Sr3Ni4In4 in I-43m was studied in PBEsol, where its cell volume per atom equals 22.0 A^3/atom.

Within r2SCAN+rVV10, ordered Ga$_{0.25}$Al$_{0.75}$As in P$\bar{4}$3m, No. 215 is found to have a cell volume per atom of 22.6 A^3/atom.

Ag2HgGeSe4 in I-4 was studied in HSE06, where its cell volume per atom equals 26.8 A^3/atom.

ScNiGe in Pnma was studied in r2SCAN, where its cell volume per atom equals 15.4 A^3/atom.

Within r2SCAN, In$_{2}$Te$_{2}$S in Cc, No. 9 is found to have a cell volume per atom of 34.3 A^3/atom.

Within r2SCAN, two-layer pseudowollastonite (calcium metasilicate) in C2/c, No. 15 is found to have a cell volume per atom of 13.2 A^3/atom. Experiment gives it a volume of 13.27 Å³/atom (diffraction).

Within HSE06, Mg$_{3}$Ti$_{2}$O$_{7}$ in Cmc2$_{1}$, No. 36 is found to have a cell volume per atom of 10.0 A^3/atom.

Within r2SCAN, CaGeO3 perovskite in Pnma is found to have a cell volume per atom of 10.4 A^3/atom. In the lab, it shows a volume of 10.32 Å³/atom (diffraction).